Compound  Space group  System  Functional  Remark  Result  experiment
MnFe4Co  No. 156  (11-20) surface, thickness t = 3.6 Å  GGA-PBEsol  doubtful: a missing or small moment may come from starting with too little spin, or none  density of states within about 0.2 eV of the Fermi level 1.933 states/eV per atom  -
Au6In5Bi  No. 155  -  PET-OMat-S (machine-learned potential)  -  volume 23.9 Å³/atom  -
Ga2Al5As7  No. 160  neutral V_Al (site 4 of 5), 42-atom cell, μi = μi(pure element)  PET-OMat-S (machine-learned potential)  -  formation energy 3.84 eV  -
Y2GaSi2  P4/mbm  Zn substituting for Ga, 1 in 6  HISS  -  density of states within about 0.4 eV of the Fermi level 0.265 states/eV per atom  -
HfMo2Ga2  -  (100) film, about 10 Å thick (on the ordered crystal's own axes), with Al for the outermost Ga  GGA-PBEsol  -  density of states within about 0.2 eV of the Fermi level 0.724 states/eV per atom  -
Nb4AuSiC2  No. 187  neutral V_Si, 32-atom supercell  DFT-LDA  -  density of states within about 0.4 eV of the Fermi level 0.498 states/eV per atom  -
PuI3  No. 63  -  r²SCAN+D3(BJ)  -  formation energy -1.73 eV/atom  formation enthalpy = -130 kcal/mol (298 K)
NiBi2  Pa-3  (110) surface, 9.2 Å film  r²SCAN+rVV10  doubtful: it includes the strain energy of another functional's geometry  surface energy 0.74 J/m2  -
Ti2Sn  No. 139  -  GGA-PBEsol  -  volume 17.7 Å³/atom  Ti2Sn (P63/mmc): volume = 17.81 Å³/atom (diffraction)
NiCu2Al  I-4m2  (100) surface, 3.6 Å film  WC  -  calculated band gap 0.00 eV  -
Lu2TiO5  No. 63  (0 0 1) surface, thickness t = 5.1 Å  r²SCAN  -  ionization energy 4.45 eV  -
Sc6NiGa2  No. 189  neutral V_Sc (13-fold site), 27-atom supercell  r²SCAN  doubtful  density of states within about 0.4 eV of the Fermi level 0.826 states/eV per atom; spin polarisation near the Fermi level 32.50 %; net spin moment of the cell 7.189 μB; largest spin moment on one atom 0.406 μB  -
Sc2ZrN3  No. 71  -  GGA-PBEsol  -  formation energy -2.08 eV/atom  -
Cd5Zn3Se6Te2  R3m  neutral Se vacancy (site 6 of 6), 48-atom cell, from the pure elements  rev-vdW-DF2  doubtful: it includes the strain energy of another functional's geometry  formation energy 2.68 eV  -
Hf5Co4Zn  P4/mmm  (110) surface, 8.9 Å film  GGA-PBEsol  -  mean distance to the nearest neighbour 2.572 Å; distance between the film's outermost nuclei 6.872 Å; shortest distance between two atoms 2.470 Å  -
YRhAu2  No. 123  neutral V_Rh, 32-atom supercell  r²SCAN+SOC  -  density of states within about 0.4 eV of the Fermi level 0.317 states/eV per atom  -